Task: estimate the MACE-MPA-0 (machine-learned potential) result for CaMgAu2Al (I-4m2).
Answer: bulk modulus 60 GPa

Task: estimate the r2SCAN+D4 result for orthorhombic ordered HgS₀.₇₅Te₀.₂₅ (Pmn2₁).
Answer: average volume per atom 27.8 Å³/atom

Task: estimate the revTPSS result for orthorhombic sulphuryl chloride (Fdd2) (at 6 GPa).
Answer: theoretical E_g 4.17 eV

Task: estimate the HSE06 result for orthorhombic Cs₄BiAsSb₄ (Fmm2) (on the lattice of Fr4BiAsSb4).
Answer: theoretical E_g^dir 0.820 eV

Q: What does r2SCAN give for monoclinic InSnIBr₂ (C2/m)?
A: The electron effective mass is 0.38 m0.

Q: What does PET-OMat-S (machine-learned potential) give for CaInVF6 (P312) (-1.5% uniaxial strain along [0001])?
A: The lowest optical phonon frequency at Γ (imaginary shown as negative) is 59.83 cm^-1.

Q: What does r2SCAN give for rhombohedral YTi₃Al₈ (R3m)?
A: The average volume per atom is 17.0 Å³/atom.

Task: estimate the LDA result for ScNiC2 (Amm2).
Answer: lowest optical phonon frequency at Γ (imaginary shown as negative) 227.3 cm^-1

Task: estimate the HSE06 result for CaPd2Sn (R-3m).
Answer: theoretical E_g 0.00 eV

Task: estimate the PBEsol result for rhombohedral Mg₂CdHg₄S₇ (R3m).
Answer: lowest optical phonon frequency at Γ (imaginary shown as negative) 16.94 cm^-1

Q: What does rVV10 give for merenskyite (palladium ditelluride) (remark: without LO-TO splitting)?
A: The highest phonon wavenumber at q = 0 (without LO–TO splitting) is 168 cm^-1.

Task: estimate the MACE-MPA-0 (machine-learned potential) result for Sr3CaSO3 (Pm-3m).
Answer: Hill-averaged Poisson ratio 0.209, longitudinal wave speed c_L in a polycrystal 5.715 km s⁻¹, S-wave velocity of the polycrystalline material 3.468 km s⁻¹ and Debye characteristic temperature from elastic data 421.6 K

Task: estimate the r2SCAN result for hexagonal Ba₂Ga₃Si (P6/mmm) (-1% biaxial strain in the (11-20) plane).
Answer: lowest optical phonon frequency at Γ (imaginary shown as negative) 64.28 cm^-1

Q: What does PET-MAD-S 1.6 (machine-learned potential) give for CsKCd2As2 (C2/m)?
A: The average volume per atom is 32.4 Å³/atom.

Q: What does PBEsol+D3 give for rhombohedral indium monoselenide (R-3m)?
A: The lowest optical phonon frequency at Γ (imaginary shown as negative) is 40.72 cm^-1.

Q: What does r2SCAN+rVV10 give for rhombohedral ordered Ga₀.₇₅Al₀.₂₅P₀.₅Sb₀.₅ (R3m) (+2.4% uniaxial strain along [11-20])?
A: The energy difference ΔE with respect to the unstrained lattice is 3.758 meV per atom and the stress along the uniaxial loading direction (positive for tension) is 2.174 GPa.

Q: What does MS-B86bl give for Ge6SiC (R3m) (+0.5% uniaxial strain along [0001])?
A: The DOS within ~0.2 eV of E_F is 0.061 states/eV per atom.

Q: What does PBEsol on HSE06 bands + SOC give for rock-salt strontium selenide (-2.4% biaxial strain in the (001) plane)?
A: The orientation-averaged electron mobility at 300 K is 56.87 cm² V⁻¹ s⁻¹, the average electron mobility in the strained plane at 300 K is 56.63 cm² V⁻¹ s⁻¹ and the electron mobility perpendicular to the strained plane at 300 K is 57.36 cm² V⁻¹ s⁻¹.

Task: estimate the r2SCAN+D3(BJ) result for rhombohedral Zn₆SeTe₅ (R3).
Answer: average high-frequency dielectric constant 7.485 and long-wavelength index of refraction (isotropic average) 2.736

Q: What does PET-OMat-S (machine-learned potential) give for trigonal MgYCu₂Si₂ (P-3m1)?
A: The elastic stiffness c44 is 51.09 GPa, the Hill-averaged Poisson ratio is 0.244, the longitudinal wave speed c_L in a polycrystal is 5.808 km s⁻¹, the S-wave velocity of the polycrystalline material is 3.379 km s⁻¹ and the Debye characteristic temperature from elastic data is 437.5 K.

Task: estimate the r2SCAN+rVV10 result for Au2AgAl (Immm).
Answer: DOS within ~0.2 eV of E_F 0.264 states/eV per atom and mean magnitude of the group velocity on the Fermi surface 11.31 10⁵ m/s

Task: estimate the r2SCAN result for cubic MgRh₂In (Fm-3m).
Answer: intrinsic resistivity at 300 K 3.8 μΩ-cm

Task: estimate the PET-OMAD-S (machine-learned potential) result for monoclinic ordered Sc₀.₅Ga₀.₅N (Cm) (-1% uniaxial strain along [010]).
Answer: lowest optical phonon frequency at Γ (imaginary shown as negative) 130.5 cm^-1

As measured, InTe (tetragonal TlSe-type, I4/mcm) has a band gap of 0.4 eV (77 K, scanning tunnelling spectroscopy).
Q: What does HSE06+D3(BJ) give for rhombohedral indium monotelluride (R-3m)?
A: The theoretical E_g is 0.92 eV.

Q: What does PET-OMat-S (machine-learned potential) give for cubic IrGe₂ (Fm-3m)?
A: The lowest optical phonon frequency at Γ (imaginary shown as negative) is 157.5 cm^-1.

Task: estimate the PET-MAD-S 1.6 (machine-learned potential) result for 1T-palladium diselenide (at 20 GPa).
Answer: lowest optical phonon frequency at Γ (imaginary shown as negative) 126.6 cm^-1

Q: What does HSE06 give for tetragonal SrNb₂Au₂ (I4/mmm) (remark: without LO-TO splitting)?
A: The highest phonon wavenumber at q = 0 (without LO–TO splitting) is 174 cm^-1.

Q: What does r2SCAN+SOC give for defect chalcopyrite manganese thiogallate?
A: The magnetic moment is 0.71 Bohr magnetons per atom.

Q: What does r2SCAN+D3(BJ) give for Ga2B4As3Sb3 (P3m1) (remark: doubtful: it includes the strain energy of another functional's geometry)?
A: The E_f is 0.07 eV/atom.

Q: What does LDA give for Zr3TiSe2Te6 (P2/m) (+1% biaxial strain in the (001) plane)?
A: The DOS within ~0.4 eV of E_F is 0.390 states/eV per atom.

Q: What does HISS give for monoclinic Sc₂Zn₃Al (Cm)?
A: The theoretical E_g is 0.00 eV.

Task: estimate the LDA result for monoclinic ordered PbSnSe₁.₅Te₀.₅ (Cm) (remark: doubtful: it includes the strain energy of another functional's geometry).
Answer: E_f -0.40 eV/atom